First-principles data

formula & symmetry & case & experiment & functional & remark & result \\
\hline
Cu3Au-type PtNi3 & - & - & - & GGA-PBE & - & bulk modulus 204 GPa \\
TeCl2 & P4_2/mnm, no. 136 & - & - & HSE06@PBE & - & theoretical smallest direct gap 1.749 eV \\
ZnInAs & F-43m, no. 216 & - & - & SevenNet-l3i5 (machine-learned potential) & - & elastic constant C11 18.88 GPa; elastic constant C12 32.97 GPa; elastic constant C44 -23.05 GPa \\
Cd5Mg3Te8 & Pm, no. 6 & - & - & GGA-PBE & - & formation energy -0.61 eV/atom \\
In7P6As & Cm & - & - & r2SCAN+D3(BJ)-ATM & - & hole mass (harmonic mean over directions) 0.154 m_e \\
Al3GaS6 & R3 & +2.25% uniaxial strain along [0001], other dimensions held & - & GGA-PBE & - & lowest optical phonon at the zone centre (negative if imaginary) 100.4 cm⁻¹; mean electronic relative permittivity 8.108; long-wavelength refractive index (mean over directions) 2.848 \\
Ba8Sb2AsP & Amm2, no. 38 & - & - & MACE-MPA-0 (machine-learned potential) & - & lowest optical phonon at the zone centre (negative if imaginary) -27.67 cm⁻¹ \\
PdGd & Cmcm, no. 63 & - & - & GGA-PBEsol & - & net magnetic moment 3.59 μB/atom \\
Sn3ZrS8 & R-3m, no. 166 & +1.5% biaxial strain in the (0001) plane, other dimensions held & - & GGA-PBE & doubtful & hole mass (harmonic mean over directions) 1.065 m_e \\
TiSiC2 & P3m1, no. 156 & - & - & GW (G₀W₀@PBE) & - & theoretical smallest direct gap 1.682 eV \\
TaC & P3m1, no. 156 & - & TaC (Fm-3m): volume = 11.04 Å³/atom (diffraction) & GGA-PBE & - & volume 14.1 Å³/atom \\
FePd3 & R-3m, no. 166 & on the lattice of Ni3Fe & unstrained FePd3 (Pm-3m): saturation moment per atom = 1.147 μB (experimental moment per unit cell) & WC & - & net magnetic moment 0.71 μB/atom \\
TaCl2I2 & Immm, no. 71 & - & - & r2SCAN+D3(BJ) & - & volume 30.3 Å³/atom \\
ZnCdSSe & Cm, no. 8 & +1.5% biaxial strain in the (010) plane & Cd0.5Zn0.5S0.5Se0.5 (wurtzite, P63mc): band gap = 2.43 eV (film, 300 K, optical transmission) & HSE06@PBE & - & theoretical band gap 1.73 eV \\
Co4NiGe & P-6m2 & at 7.5 GPa & - & PET-OMat-S (machine-learned potential) & - & volume 11.0 Å³/atom \\
Sc5AlN6 & P31m & on the lattice of Ga5AlN6 & - & GGA-PBE & - & mean electron effective mass 1.02 m_e \\
SnPb & F-43m, no. 216 & - & - & PET-OMat-S (machine-learned potential) & - & volume 40.2 Å³/atom \\
AlB2-type HfB2 & P6/mmm & - & - & GGA-PBEsol & - & density of states within about 0.2 eV of the Fermi level 0.099 states/eV per atom; Drude plasma energy (mean over directions) 4.756 eV; Drude plasma energy (in the basal plane) 4.831 eV; Drude plasma energy (along c) 4.604 eV; resistivity times mean free path, ρλ (mean over directions) 21.49 10⁻¹⁶ Ω m²; resistivity times mean free path, ρλ (in the basal plane) 20.87 10⁻¹⁶ Ω m² \\
lithium niobite (NbLiO2) & - & - & - & GGA-PBEsol & doubtful & mean electron effective mass 1.69 m_e \\
SnMoS4 & P-6m2 & -0.75% biaxial strain in the (0001) plane & - & PBE+D3(BJ) & - & lowest optical phonon at the zone centre (negative if imaginary) 35.38 cm⁻¹ \\
Sn2GeSi5 & Pm, no. 6 & +3% biaxial strain in the (100) plane & - & LDA & - & energy relative to the unstrained cell 19.32 meV/atom; mean in-plane stress, positive in tension 4.285 GPa \\
Al5Ta3 & Pmmm, no. 47 & +4.5% shear strain between [010] and [001] & - & r²SCAN & - & density of states within about 0.2 eV of the Fermi level 0.448 states/eV per atom; energy relative to the unstrained cell 10.35 meV/atom; shear stress 4.560 GPa \\
Al3GaAs4 & Cm, no. 8 & +3% shear strain between [001] and [010] & - & r²SCAN & - & hole mass (harmonic mean over directions) 0.274 m_e; energy relative to the unstrained cell 2.916 meV/atom; shear stress 1.360 GPa \\
SnTiPb2O6 & Pmm2, no. 25 & at 6 GPa & - & GGA-PBEsol & - & mean electron effective mass 0.65 m_e \\